Q: What does PET-MAD-S 1.6 (machine-learned potential) give for YTiP2 in R-3m (remark: without LO-TO splitting)?
A: The highest zone-center phonon is 332 cm⁻¹.

Q: What does MACE-MPA-0 (machine-learned potential) give for Sc₂Te in P-3m1, no. 164 (remark: without LO-TO splitting)?
A: The highest zone-center phonon is 177 cm⁻¹.

When unstrained Sr2VO4 (tetragonal K2NiF4-type, I4/mmm) is measured, the highest zone-centre phonon is 612 cm⁻¹ (ceramic, 13 K, infrared reflectivity).
Q: What does MACE-MPA-0 (machine-learned potential) give for alpha-Sr2VO4 in I4/mmm (+1.6% biaxial strain in the (100) plane) (remark: without LO-TO splitting)?
A: The highest zone-center phonon is 475 cm⁻¹.

Q: What does r²SCAN give for Sn2SSe in I41/amd (remark: without LO-TO splitting)?
A: The highest zone-center phonon is 162 cm⁻¹.

Q: What does HSE06 give for ordered Ba₀.₅Sr₀.₅Au in P4/mmm, no. 123 (remark: without LO-TO splitting)?
A: The highest zone-center phonon is 118 cm⁻¹.

Task: estimate the r²SCAN result for Cu₃AgNi in Imm2, no. 44 (+1.5% biaxial strain in the (001) plane) (remark: without LO-TO splitting).
Answer: highest zone-center phonon 249 cm⁻¹

Q: What does MACE-MPA-0 (machine-learned potential) give for AlCuNiTi in F-43m, no. 216 (+1% biaxial strain in the (001) plane, other dimensions held) (remark: without LO-TO splitting)?
A: The highest zone-center phonon is 274 cm⁻¹.

Q: What does PBEsol give for MoBa₂O₄ in I4/mmm, no. 139 (remark: without LO-TO splitting)?
A: The highest zone-center phonon is 589 cm⁻¹.

Task: estimate the PBEsol result for NaBaAs in P-6m2 (remark: without LO-TO splitting).
Answer: highest zone-center phonon 237 cm⁻¹

Q: What does PET-OMAD-S+D3(BJ) (machine-learned potential) give for BeLiP in R-3m, no. 166 (remark: without LO-TO splitting)?
A: The highest zone-center phonon is 561 cm⁻¹.

Q: What does PET-OMAD-S (machine-learned potential) give for BaZn2N2 in P-3m1 (remark: without LO-TO splitting)?
A: The highest zone-center phonon is 455 cm⁻¹.

Task: estimate the PET-MAD-S 1.6 (machine-learned potential) result for ordered AlAs₀.₈Sb₀.₂ in I-4m2, no. 119 (remark: without LO-TO splitting).
Answer: highest zone-center phonon 386 cm⁻¹